Computed values

La3Ni2Ge2 [Immm]
functional: r2SCAN meta-GGA
calculated band gap: 0.00 eV

bcc Fe [Im-3m]
functional: r2SCAN meta-GGA
net magnetization: 2.65 μ_B/atom
experiment: saturation moment per atom 2.22 μB (magnetization)

CrO5P [P4/n]
functional: r²SCAN+U+rVV10
B0: 55 GPa

wurtzite MgSe [P63mc]
functional: QSGW with the vertex
smallest direct gap in vertex-corrected quasiparticle self-consistent GW: 4.69 eV
quasiparticle band gap from QSGW including vertex corrections: 4.69 eV
experiment: MgSe (zinc blende, F-43m): band gap 4.05 eV (300 K); MgSe (zincblende, F-43m): band gap 4.0 eV